DFT results

| Crystal | Space group | Case | Functional | Volume [Å³ per atom] | measured |
|---|---|---|---|---|---|
| Ni2IrCuAl2 | P-4m2 | - | GGA-PBEsol | 14.9 | - |
| cubic TiCaO3 | - | under 8 GPa | rigid-ion Morse (force field) | 10.9 | TiCaO3 (Pnma) at ambient pressure: volume = 11.17 Å³/atom (diffraction) |
| Pd3Ti3GeSi2 | P-62m | - | DFT-LDA | 14.4 | - |
| MoWO6 (molybdenum tungsten oxide) | P4mm | - | GGA-PBE | 14.4 | - |
| Ti-W-Cu compound TiWCu2 | Pmm2 | - | RPBE | 14.7 | - |
| Fe2CoNiB2 | Fmm2 | - | MACE-MPA-0 (machine-learned potential) | 8.9 | - |
| ZnTe (zinc telluride) | P6422 | - | r2SCAN meta-GGA | 25.7 | ZnTe (F-43m): volume = 28.22 Å³/atom (diffraction) |
| LiLaV2O7 (lithium lanthanum vanadium oxide) | I-4m2 | +3% [110] uniaxial strain | GGA-PBEsol | 11.7 | - |
| GeBiAsTe4 | I-4m2 | - | GGA-PBEsol | 29.6 | - |
| Pb5S4Se | I4/mmm | - | MACE-MPA-0 (machine-learned potential) | 27.9 | - |
| InCuSSe | R3m | +0.5% [11-20] uniaxial strain | GGA-PBE | 23.5 | - |
| AgInMn2O6 (silver indium manganese oxide) | C2/c | - | PBE+U | 12.6 | - |
| Lu3Sc5Te (lutetium scandium telluride) | P-62m | - | GGA-PBE | 26.0 | - |
| Mg3Sb2 | P-3m1 | -0.75% biaxial strain in the (0001) plane | GGA-PBEsol | 25.5 | unstrained Mg3Sb2 (P-3m1): volume = 26.18 Å³/atom (diffraction) |
| MgPdTe4 (magnesium palladium telluride) | P21/c | -1% (010) biaxial strain | PET-MAD-S 1.6 (machine-learned potential) | 27.2 | - |
| CdHgS2 (cadmium mercury sulfide) | P-4m2 | - | DFT-LDA | 24.2 | - |